Computed values

We ran HSE06 on Cd4PbS4Se (R3m) and found that its computed minimum direct band gap is 1.866 eV. When AsB4PSb2 (Pmm2, #25) (P = 4 GPa) is calculated with B3PW91, the computed minimum direct band gap is 1.385 eV. When CdSe4TeZn4 (R3m, #160) (biaxially strained by +1.6% in the (11-20) plane) is calculated with M08-HX, the computed minimum direct band gap is 2.986 eV. When antifluorite potassium sulphide (under uniaxial strain of +1% in the [111] direction) is calculated with HSE06@PBE, the computed minimum direct band gap is 3.541 eV. We ran HSE06 on wurtzite cadmium selenide (P63mc, #186) and found that its computed minimum direct band gap is 1.561 eV. Experimentally, it has a band gap of 1.74 eV (hexagonal). We ran HISS on SnGe4Se4Te (R3m) and found that its computed minimum direct band gap is 0.764 eV. We ran HISS on CdCu2PbS2Se2 (Fmm2, #42) (at the lattice parameters of Cu2CdVS2Se2) (remark: doubtful) and found that its computed minimum direct band gap is 0.754 eV. We ran HSE06 on Br4Cl2CsLiSn (C2, #5) and found that its computed minimum direct band gap is 3.456 eV. When KSTl (P3m1, #156) is calculated with QSGW, the computed minimum direct band gap is 3.083 eV. We ran AM05 on Cd2Zn4Se4STe (P1) and found that its computed minimum direct band gap is 1.071 eV. We ran r²SCAN+D3(BJ)-ATM+SOC on hafnium tungstate (P-3m1, #164) (biaxially strained by -0.8% in the (0001) plane) and found that its computed minimum direct band gap is 4.093 eV. When CsLi2O4RbZn2 (C222, #21) (under uniaxial strain of -2% in the [001] direction) is calculated with DSH, the computed minimum direct band gap is 5.878 eV. We ran DD-PBE0 on AlAuS2 (Pccm, #49) and found that its computed minimum direct band gap is 2.675 eV. We ran HISS on CIn2 (P63/mmc, #194) (remark: doubtful) and found that its computed minimum direct band gap is 0.761 eV. We ran r2SCAN on Ag2TeI4 (I4/m) and found that its computed minimum direct band gap is 1.798 eV. We ran HSE06 on Cd2MgO6W (R3, #146) (P = 5 GPa) and found that its computed minimum direct band gap is 4.196 eV. When Zn3HgTe4 (R3m) is calculated with HSE06, the computed minimum direct band gap is 1.216 eV. When GeSi2 (P-3m1, #164) (biaxially strained by +0.5% in the (0001) plane) is calculated with r2SCAN, the computed minimum direct band gap is 1.417 eV. We ran TPSS on As2MgO6 (P-31m, #162) and found that its computed minimum direct band gap is 3.171 eV. When TeS2 (C2) (+4.5% shear strain between [001] and [010]) is calculated with r²SCAN+D3(BJ) (remark: doubtful: it relaxed to a cell whose proportions differ from the given one's by over 8%), the computed minimum direct band gap is 1.671 eV. When vanadium(V) oxide (P-1, #2) (under uniaxial strain of +2% in the [100] direction) is calculated with HSE06+D3(BJ) (remark: doubtful: the step to a band edge, which was taken from another method's bands, may not hold here), the computed minimum direct band gap is 3.684 eV. As measured, unstrained V2O5 (Pmmn) has a smallest direct gap of 2.3 eV (powder, diffuse reflectance). We ran r2SCAN on BiF4K (P4/mmm, #123) and found that its computed minimum direct band gap is 5.511 eV. We ran DD-RSH-CAM on Be6CdS7 (R3m, #160) and found that its computed minimum direct band gap is 3.350 eV. We ran r²SCANh on scandium vanadate (P2/c, #13) (uniaxially strained by -2.4% along [010], zero transverse strain) and found that its computed minimum direct band gap is 3.274 eV. Measurements on unstrained ScVO4 (I41/amd) find an optical gap of 3.49 eV (77 K, lowest band of the luminescence excitation spectrum).